Computed values

| formula | space group | system | method | remark | result | experiment |
|---|---|---|---|---|---|---|
| ilmenite-type magnesium metagermanate | R-3 | - | r²SCAN | - | V/N 9.7 Å³ per atom | volume = 9.67 Å³/atom (diffraction) |
| Co2CaGe2 | I4/mmm | (116) face | r²SCAN | - | surface energy γ 1.26 J/m2 | - |
| W2Ta3 | I4/mmm | (105) face | PBEsol | - | surface energy γ 3.03 J/m2 | - |
| Pd5CuSe8 | C2/m | slab: large | r²SCAN | +3.97 eV on another face | E_ads of OOH (r2SCAN) 4.43 eV | - |
| Re3Se4Br | P21/c | gap: G0W0, wavelength: 589, thickness: 500 | G0W0@r2SCAN | - | calculated Eg (G0W0, target gap for shifting the spectrum) 2.24 eV | - |
| Ru5Zr2SiB2 | P4/mbm | - | r²SCAN | - | D_calc 9.38 g cm⁻³; energy above the lowest-energy combination of other phases -108 meV/atom; cohesive energy of the solid 6.76 eV/atom; DOS at EF 0.35 per eV per atom | - |
| Be3ZnTe4 | P-43m | - | HSE06 | - | calculated bandgap 2.64 eV | - |
| CaPtZn | Pnma | (210) surface | r²SCAN | - | surface energy γ 0.94 J/m2 | - |
| Ag2SiTe2Se | Cmc2_1 | (110) face | r2SCAN+rVV10 | - | surface energy γ 0.32 J/m2 | - |
| HgIn4Te3 | P21/m | - | r2SCAN+rVV10 | - | ΔHf -0.30 eV/atom | - |
| kesterite ZnCu2SiTe4 | - | - | r²SCAN | no self-trapped carrier was found | self-trapping energy EST of a hole 0.00 eV | - |
| CrFe3Zn2O8 | R-3m | - | r2SCAN+U | - | V/N 10.7 Å³ per atom | - |
| Ti8CN7 | Fm-3m | dilute Hf dopant | PBEsol | - | Ti-site substitutional solution enthalpy of Hf -1.77 eV; enthalpy of solution of Hf substituting for Ti at the solubility limit 0.35 eV; relaxation volume of Hf on the Ti site 4.9 Å^3 | - |
| BeCd3Te4 | I-42m | - | HSE06+D3 | - | calculated Eg (direct) 2.21 eV; calculated energy gap including spin-orbit interaction 1.91 eV; D_calc 5.95 g cm⁻³; energy above the lowest-energy combination of other phases 17 meV/atom | - |
| W2Si | Fddd | (012) face | r²SCAN | - | vacuum work function 4.52 eV | - |
| GaCuSeS | I2_12_12_1 | - | r²SCAN | - | ΔHf -0.64 eV/atom | - |
| iron diantimonide | Pnnm | - | r2SCAN+rVV10 | - | D_calc 7.99 g cm⁻³; cohesive energy of the solid 3.43 eV/atom; DOS at EF 0.384 per eV per atom | density = 8.27 g/cm³ (seinajokite, marcasite type) |
| In3Mo15Se19 | P21/m | - | r²SCAN | - | ΔHf -0.60 eV/atom | - |
| Hf7Ca2O16 | R-3 | - | r²SCAN | - | D_calc 8.64 g cm⁻³; energy above the lowest-energy combination of other phases 3 meV/atom; cohesive energy of the solid 7.51 eV/atom | density = 8.346 g/cm³ (powder) |
| corundum-type Nb2Mg4O9 | - | interstitial Ag | the study of a defect (r2SCAN, against HSE06's band edges, with one trapped carrier's self-interaction removed) | - | ΔHf of the defect at EF = E_VBM + Eg/2 in its most favorable growth limit 3.67 eV; interstitial formation energy at mid-gap (elemental reference) 3.67 eV | - |
| alacranite (As8S9) | - | - | r2SCAN+rVV10 | - | ΔHf -0.16 eV/atom | - |
| Sc2Li2B2TeO10 | P2_1/c | - | r²SCAN | - | net magnetic moment μ 0.00 μB per atom | - |
| NiV23Sc4Ge24 | C2 | (110) face, no spin | PBEsol | - | surface energy γ 1.99 J/m2 | - |
| lutetium tantalate | Pbcn | - | r2SCAN+rVV10 | - | calculated Eg (direct) 4.84 eV | - |
| In2Ho5Te2 | Cmce | - | r²SCAN | - | compression modulus 64 GPa | - |
| LiNb3O8 | P21/c | neutral Nb vacancy | r²SCAN | - | change in total supercell magnetisation on introducing a vacancy 1 μB | - |
| TaLiO2 | P6_3/mmc | interstitial Mg | r²SCAN | - | net cell magnetic moment change ΔM for one added Mg atom 0.00 μB | - |
| Ti2CN | R-3m | (10-14) face | r²SCAN | - | r2SCAN energy change on adsorption of H2O without dissociation -0.62 eV | - |
| CaPtCu4 | Cmmm | - | r²SCAN | - | ΔHf -0.35 eV/atom | - |
| Au3Sr7 | P6_3mc | - | r²SCAN | - | γ (most stable face and termination) 0.41 J/m2; Φ (lowest-energy face, lowest-energy termination) 2.56 eV | - |
| Mo2YCsO8 | P2/c | (100) face | r²SCAN | - | IP 5.21 eV | - |
| ZnAu5Pd2 | Pbam | - | r²SCAN | - | V/N 16.4 Å³ per atom | - |